NbZnF6 (P-1); r²SCAN; volume: 14 Å³ per atom
Ag3As2 (P2/m), without spin polarization; r2SCAN+rVV10; volume: 19 Å³ per atom
Mg2Gd2O5 (P-1); r²SCAN; volume: 13 Å³ per atom
Pb2Cs2O3 (I2_13); r2SCAN+rVV10; volume: 26 Å³ per atom
ZrHgNa2O4 (P2/c); HSE; volume: 13 Å³ per atom
LaCoO3 (P21/m); r2SCAN+U; volume: 12 Å³ per atom; vs experimental value: LaCoO3 (Pm-3m): volume = 11.15 Å³/atom (diffraction)
Ni3MoAs3 (Pbam); r²SCAN; volume: 14 Å³ per atom
TiSi2 (I4/mmm); r²SCAN; volume: 14 Å³ per atom; vs experimental value: TiSi2 (Fddd): volume = 14.14 Å³/atom (diffraction)
IrAsS3 (P1); r2SCAN+rVV10; volume: 20 Å³ per atom
BiVO4 (Ama2); r²SCAN; volume: 13 Å³ per atom; vs experimental value: BiVO4 (Pbcn): volume = 13.46 Å³/atom (diffraction)
GaHg5P2O (P-1); r2SCAN+rVV10; volume: 23 Å³ per atom
marcasite-type cobalt diselenide; r2SCAN+rVV10; volume: 17 Å³ per atom; vs experimental value: CoSe2 (Pa-3): volume = 16.76 Å³/atom (diffraction)
TaGaCoS5 (P3m1); r2SCAN+rVV10; volume: 18 Å³ per atom
Ru4C (Cmmm); r²SCAN; volume: 12 Å³ per atom
Sc2Mg2O5 (P2_1/c); r²SCAN; volume: 10 Å³ per atom
Mo3SnSiN5 (P-1); r2SCAN+rVV10; volume: 13 Å³ per atom
Sn2Ti (Fddd); r²SCAN; volume: 22 Å³ per atom
Ca4MgCo (F-43m); GGA-PBEsol; volume: 29 Å³ per atom
RuSF2 (P2_1/m); r2SCAN+rVV10; volume: 14 Å³ per atom
La2HfO4 (Pnma); r²SCAN; volume: 19 Å³ per atom
Be3Al2C3 (C2/c), no spin; r2SCAN+rVV10; volume: 9 Å³ per atom
Ta3Ti3N5 (C2/m); r²SCAN; volume: 11 Å³ per atom
SnBiBa3O4 (P4/nmm); r²SCAN; volume: 22 Å³ per atom
MgCrC2O6 (P2_1/c); r2SCAN+U+rVV10; volume: 10 Å³ per atom